| crystal | symmetry | system | functional | remark | volume [Å³/atom] | experiment |
|---|---|---|---|---|---|---|
| NiAs-type IrSn | P6_3/mmc, no. 194 | +0.75% biaxial strain parallel to (11-20) | DFT-LDA | - | 19 | unstrained IrSn (P63/mmc): volume 19.05 Å³/atom (diffraction) |
| tin monotelluride (SnTe) | Pm-3m, no. 221 | - | optPBE-vdW | - | 30 | SnTe (Fm-3m): volume 31.45 Å³/atom (diffraction) |
| C15 ScNi2 | - | - | HSEsol | - | 13 | volume 13.72 Å³/atom (diffraction) |
| BaPdZn3 | Pm-3m | - | LDA+SOC | - | 22 | - |
| NbNi3 | P6_3/mmc, no. 194 | - | r2SCAN meta-GGA | - | 12 | NbNi3 (Pmmn): volume 12.44 Å³/atom (diffraction) |
| TaNi7 | C2/m | spins alternating (010) planes | r2SCAN meta-GGA | - | 11 | - |
| UNiSb2 | P4/nmm, no. 129 | - | PET-OMat-S (machine-learned potential) | not the ground state | 22 | - |
| face-centered cubic ruthenium metal | - | - | r2SCAN meta-GGA | - | 14 | Ru (P63/mmc): volume 13.55 Å³/atom (diffraction) |
| FePd4Zn | P4/mmm, no. 123 | - | PET-OMat-S (machine-learned potential) | not the ground state | 15 | - |
| GaSe2 | P1, no. 1 | under uniaxial strain of +0.8% in the [100] direction | DFT (PBEsol) | - | 24 | - |
| Cu6SnMoS8 | F-43m, no. 216 | - | DFT (PBEsol) | - | 19 | - |
| CdPt5Pd2 | I4/mmm, no. 139 | - | r2SCAN meta-GGA | - | 16 | - |
| Fe2Co5Ni | I4/mmm, no. 139 | - | r2SCAN meta-GGA | - | 11 | - |
| TiW6Al | R-3m | - | DFT-LDA | - | 15 | - |
| NbWMn2 | P4/mmm | P4/mmm order with 33% unlike pairs | DFT (PBEsol) | - | 13 | - |
| FePt2Co6 | C2/m, no. 12 | - | MACE-MPA-0 (machine-learned potential) | - | 12 | - |
| IrAgPtNiAl4 | Pmmm, no. 47 | - | DFT (PBEsol) | - | 14 | - |
| Ti3Sn | Pm-3m, no. 221 | -2.4% biaxial strain parallel to (110) | r2SCAN+SOC | - | 17 | - |
| MnN2Se2 | P-3m1, no. 164 | - | rev-vdW-DF2 | - | 21 | - |
| Na5H4F | R-3m, no. 166 | +1% biaxial strain parallel to (0001) | DFT (PBEsol) | - | 14 | - |
| LaAg2Si2 | I4/mmm, no. 139 | - | SCAN+rVV10 | - | 19 | volume 19.63 Å³/atom (diffraction) |
| As2SeSBr2 | Pm | - | rVV10 | - | 27 | - |
| germanium(IV) selenide (GeSe2) | I-42d, no. 122 | - | DFT (PBEsol) | - | 27 | - |
| Ta5Mn4Ni | P4/mmm, no. 123 | at 16 GPa | PET-OMat-S (machine-learned potential) | - | 14 | - |
| TcCuF6 | R-3 | -1.5% biaxial strain in the (0001) plane | DFT (PBEsol) | - | 12 | - |
| wolframite indium orthotantalate | - | - | mBEEF | - | 12 | volume 11.98 Å³/atom (diffraction) |
| RuZr5N5 | C2/m, no. 12 | - | DFT (PBEsol) | - | 13 | - |
| Mg7Tl | P-6m2, no. 187 | - | r2SCAN meta-GGA | - | 23 | - |
| MgCd3Hg2Te6 | C2, no. 5 | - | HSE06 hybrid DFT | - | 35 | - |
| antiperovskite Ca3SnO | Pm-3m | at 0.5 GPa | HSE06 hybrid DFT | - | 22 | Ca3SnO (Pm-3m) at ambient pressure: volume 22.59 Å³/atom (diffraction) |
| Sr3ZnO4 | Amm2, no. 38 | - | MACE-MPA-0 (machine-learned potential) | - | 20 | - |
| NbRu5Al4 | P4/mmm, no. 123 | - | PET-OMAD-S (machine-learned potential) | - | 14 | - |